First-principles data

1. Ti2TaIr (P42/mmc): PET-MAD-S 1.6 (machine-learned potential) (remark: without LO-TO splitting) highest zone-center phonon frequency 302 cm⁻¹
2. U2Zr (P6/mmm): PBEsol formation energy 0.1 eV per atom
3. Hf5Ti3Ta6 (Pm): PET-OMat-S (machine-learned potential) bulk modulus 129 GPa
4. Ca2CoCuN2 (Pmmm): PET-OMat-S (machine-learned potential) formation energy -0.6 eV per atom
5. NbTi6Mo (P4/mmm): r²SCAN volume 17 Å³ per atom
6. BeHg4Se5 (I-4), +0.8% biaxial strain in the (100) plane: PET-OMat-S (machine-learned potential) volume 28 Å³ per atom
7. C3H9ISn (P21/m): vdW-DF-cx calculated smallest direct gap 3.893 eV
8. IrSbTe (Pmn21), at the lattice parameters of IrAsTe: PBEsol bulk modulus 223 GPa
9. Au2In4Pb (I4mm): OFR2 density of states within about 0.2 eV of the Fermi level 0.461 states/eV per atom
10. Sc3CoGa3Ge2 (P-62m): PBEsol+DMFT largest lasting moment of a d shell in the paramagnet 0.083 μB, largest instantaneous moment of a d shell 1.391 μB, mass enhancement of the quasiparticles 1.064
11. Mo2TiPtSe8 (P2/m), at 2 GPa: r²SCAN+rVV10 lattice constant a 6.144 Å, lattice constant b 3.469 Å, lattice constant c 11.60 Å, density 7.167 g/cm³, mean distance to the nearest neighbour 2.528 Å
12. RuFeCoGa (P4/nmm): v2-sregTM density of states within about 0.4 eV of the Fermi level 0.557 states/eV per atom, spin polarisation near the Fermi level 37.42 %, largest spin moment on one atom 2.758 μB
13. MnFe6Ge6 (P6/mmm), +1% strain applied along the [11-20] axis: SevenNet-l3i5 (machine-learned potential) volume 14 Å³ per atom
14. RbSrSb (P63/mmc): PBEsol lowest optical phonon at the zone centre (negative if imaginary) 63.37 cm⁻¹
15. Li7TaO6 (R3), +3% [11-20]/[1-100] shear strain: LMBJ (remark: doubtful) hole mass (harmonic mean over directions) 1.924 m_e
16. Ta4InGa (C2/m), +2% biaxial strain parallel to (001): PBEsol volume 18 Å³ per atom
17. Co5Ni7 (Cmmm): MACE-MPA-0 (machine-learned potential) (remark: without LO-TO splitting) highest zone-center phonon frequency 261 cm⁻¹
18. Sr2Ni6Sn (C2/m): SOGGA11 formation energy -0.1 eV per atom
19. AgC4N3 (Ima2), at 2 GPa: r²SCAN+D3(BJ) (remark: doubtful) hole mass (harmonic mean over directions) 1.589 m_e
20. AlB4NP4 (R3m), at 10 GPa: r²SCAN volume 11 Å³ per atom
21. TaNb4 (C2/m): r²SCAN+rVV10 calculated band gap 0.0 eV
22. HfNi2Al5 (I4/mmm), -1.5% biaxial strain parallel to (001): HSE12s density of states within about 0.2 eV of the Fermi level 0.214 states/eV per atom
23. LaNiNb2O7F (P4/mmm): PBEsol largest spin moment on one atom 1.591 μB
24. Ta2PdNi3Al2 (P3m1): PET-OMat-S (machine-learned potential) elastic constant C44 75.64 GPa, Poisson's ratio (Hill average) 0.305, longitudinal speed of sound in a polycrystal 5.384 km/s, transverse speed of sound in a polycrystal 2.851 km/s, elastic Debye temperature 391.2 K
25. Sc2Ni9Ga (P4/mmm): PBEsol volume 12 Å³ per atom
26. PuRu2 (P63/mmc): r²SCAN (remark: doubtful) volume 18 Å³ per atom [measured: PuRu2 (Fd-3m): volume = 17.38 Å³/atom (diffraction)]
27. NaInGeS4 (I-4): PBEsol formation energy -0.7 eV per atom
28. C2H3P (Cmc21): DD-r²SCANH calculated smallest direct gap 6.375 eV
29. SrCa2PbTe4 (P2/m): HSE06 formation energy -1.5 eV per atom
30. Au2MnF6 (C2/m): HSE06 net magnetic moment 0.3 μB per atom
31. AgNaIn2Te4 (I-42m): vdW-DF-cx (remark: doubtful: it includes the strain energy of another functional's geometry) formation energy -0.3 eV per atom
32. Al2SeS (P21/m), on the lattice of Ga2SeS: r²SCAN+D3(BJ) (remark: doubtful) Poisson's ratio (Hill average) 0.254